DFT results

Crystal	Space group	System	Method	Result	experimental value
ZnO	P3m1	-	B3PW91	computed smallest direct gap 2.670 eV	ZnO (P63mc): band gap = 3.2 eV (bulk)
KBaYWO6	F-43m	-	PBEsol0	computed smallest direct gap 4.600 eV	-
MgCdTe2	P-4m2	-	r2SCANh	computed smallest direct gap 2.509 eV	-
LaInO3	P6_3/mmc	-	DFT-PBEsol	computed smallest direct gap 2.441 eV	-
ordered Sc0.5In0.5N	R-3m	-	DFT-HSE06	computed smallest direct gap 3.820 eV	-
cubic Li3Sb	-	sheared by +3.6% between the [110] and [001] axes	DFT-HSE06	computed smallest direct gap 2.890 eV; energy relative to the unstrained cell 3.576 meV/atom; shear stress 1.843 GPa	Li3Sb (Fm-3m): smallest direct gap = 3.1 eV (film, optical)
Y2H2ClI3	P3m1	-	HSE06+D3	computed smallest direct gap 4.162 eV	-
SrCa2SiCl2	Immm	-	DFT-HSE06	computed smallest direct gap 0.525 eV	-
Ga5BP6	Pmm2	-	HISS+SOC	computed smallest direct gap 2.032 eV	-
CsK2AsO4	I-42m	at p = 5 GPa	vdW-DF3-opt2	computed smallest direct gap 3.839 eV	-
ordered Mg0.4Zn0.6Se	R3m	-	GW (G₀W₀@r2SCAN)	computed smallest direct gap 2.965 eV	-
ordered Mg0.25Cd0.75S0.25Te0.75	Amm2	-	LAK	computed smallest direct gap 1.240 eV	-